Calculated properties

When a Cl_i center in Ta4N5 (tantalum nitride) (I4/m) is calculated with DFT (r2SCAN), the binding energy Eb of one inserted Cl atom is -4.76 eV, the volume change on inserting one Cl atom is 9.1 Å3 and the net spin moment change of the simulation cell after inserting one chlorine atom is 0.00 μB.

When a (106) slab of YSc5Pd6 intermetallic (P4/mmm) is calculated with DFT (r2SCAN), the surface energy γ is 1.3 J m-2.

We ran r2SCAN+rVV10 on CoNi7Si8 (cobalt nickel silicide) (P-1) and found that its volume is 12 Å³ per atom.

We ran r2SCAN+rVV10 on Tl3SbO4 (P63) and found that its theoretical density is 7.78 g/cm^3, its E_hull (compound itself excluded from the hull) is 126 meV atom⁻¹ and its cohesive energy per atom is 3.71 eV per atom.

We ran r2SCAN+rVV10 on a (001)-oriented Ag2Ga2SeS3 surface (C2) and found that its surface energy γ is 0.6 J m-2.

We ran DFT (r2SCAN) on LuTiTaO6 (lutetium titanium tantalum oxide) (P21/c) and found that its theoretical density is 8.03 g/cm^3, its E_hull (compound itself excluded from the hull) is -3 meV atom⁻¹ and its cohesive energy per atom is 7.24 eV per atom.

We ran DFT (r2SCAN) on a (11-20)-oriented rhombohedral double perovskite Ba2BiSbO6 surface (differently terminated) (remark: may be polar) and found that its surface energy γ is 1.3 J m-2.

When SrRh2Ga2 (Fddd) is calculated with DFT (r2SCAN), the E_surf for the lowest-energy termination of the most easily formed face is 0.72 J m-2 and the work function ϕ of the energetically favoured termination of the easiest-to-form crystal face is 2.05 eV.

We ran DFT (r2SCAN) on a (041) slab of TbPdGa2 intermetallic (Cmcm) and found that its electron work function is 3.8 eV.

We ran DFT (r2SCAN) on Ru3Rh intermetallic (P63/mmc) and found that its volume is 14 Å³ per atom.

We ran DFT (r2SCAN) on a (100) slab of Sc2Ta3Ge4 (scandium tantalum germanide) (P21/c) (remark: on (100), O next to Sc, H to Ge and Sc) and found that its Ea(H2O* dissociation, r2SCAN) is 0.16 eV, its ETS(H2O dissociation, r²SCAN) is -1.106 eV and its EFS(H2O dissociation, adjacent fragments, r²SCAN) is -2.35 eV.

When a (310) slab of HfZr2Ge2 (hafnium zirconium germanide) (P4/mbm) is calculated with r2SCAN+rVV10, the surface energy γ is 2.2 J m-2.

We ran DFT (r2SCAN) on La7ScTi8Sb8O48 (P312) and found that its calculated VBM–CBM gap is 3.4 eV.

When a (110) slab of LiMg14AlO16 (lithium magnesium aluminum oxide) (P4/mmm) is calculated with DFT (r2SCAN), the surface energy γ is 1.1 J m-2.

We ran r2SCAN+rVV10 on Cu2ZnSiTe2S2 (Fmm2) and found that its theoretical density is 5.16 g/cm^3, its E_hull (compound itself excluded from the hull) is 78 meV atom⁻¹ and its cohesive energy per atom is 3.61 eV per atom.

We ran r2SCAN+rVV10 on K2NiF4-type Ba2ZrO4 and found that its volume is 17 Å³ per atom. In experiments on Ba2ZrO4 (I4/mmm), the volume is 17.16 Å³/atom (diffraction).

When a (110)-oriented Ga3O3N surface (Imm2) is calculated with DFT (r2SCAN), the surface energy γ is 1.4 J m-2.

We ran hybrid DFT (HSE06) on Y3GaO6 (Cmc21) and found that its calculated VBM–CBM gap is 5.4 eV. Experiment gives Y3GaO6 (Cmc21) a band gap of 5.49 eV (powder, UV-visible absorption).

We ran DFT (r2SCAN) on Dy2NiIr intermetallic (P21/m) and found that its Fermi velocity (RMS average) is 4.74 10⁵ m/s, its ωp,a is 3.18 eV, its b-axis plasma energy ħω_p is 3.92 eV and its plasma frequency along the c axis is 3.92 eV.

When K3NaW2O8 (potassium sodium tungsten oxide) (C2/c) is calculated with hybrid DFT (HSE06), the calculated smallest direct gap is 6.64 eV.

We ran HSE06 with spin-orbit coupling where it matters, at 300 K on perovskite SrTaO2N and found that its m*_DOS,e (HSE06) is 0.78 m_e.

We ran DFT (r2SCAN) on Lu12Y11MoO26(O2)11 (Cm) and found that its theoretical density is 7.30 g/cm^3, its E_hull (compound itself excluded from the hull) is 83 meV atom⁻¹ and its cohesive energy per atom is 6.46 eV per atom.

We ran r2SCAN+rVV10 on AgAlTe2 (I-42d) and found that its conduction-band effective mass is 0.15 m_e.

When gamma-TiCu is calculated with DFT (r2SCAN), the magnetization M is 0.0 μ_B/atom.

We ran G0W0 from r2SCAN (with r2SCAN's spin-orbit coupling added) on half-Heusler YPdSb (F-43m) and found that its calculated G0W0+SOC direct band gap is 1.21 eV and its calculated energy difference between the lowest direct and fundamental quasiparticle gaps (G₀W₀ including spin–orbit coupling) is 0.73 eV.

We ran DFT (r2SCAN) on In3CrO6 (indium chromium oxide) (Ia-3) and found that its modulus of rigidity is 74 GPa and its Young's modulus is 194 GPa.

When MgZn2S3 (magnesium zinc sulfide) (Cmc21) is calculated with hybrid DFT (HSE06), the magnetization M is 0.0 μ_B/atom.

We ran r2SCAN+rVV10 on kyawthuite (BiSbO4) (C2/c) and found that its magnetization M is 0.0 μ_B/atom.

We ran an estimate of Ce³⁺'s light (PBEsol ΔSCF and a learned potential's force constants, scaled to measurement) on Ba3SrHfO6 (barium strontium hafnium oxide) (R-3c) and found that its estimated photon energy of 5d → 4f emission from trivalent cerium is 1.92 eV.

We ran r2SCAN+rVV10 on BaZnF4 (barium zinc fluoride) (Cmc21) and found that its magnetization M is 0.0 μ_B/atom.

When a (116) slab of MgPd2Ag intermetallic (I4/mmm) is calculated with DFT (r2SCAN), the electron work function is 4.3 eV.

We ran DFT (r2SCAN) on Sc2PdAg intermetallic (Fm-3m) and found that its magnetization M is 0.0 μ_B/atom.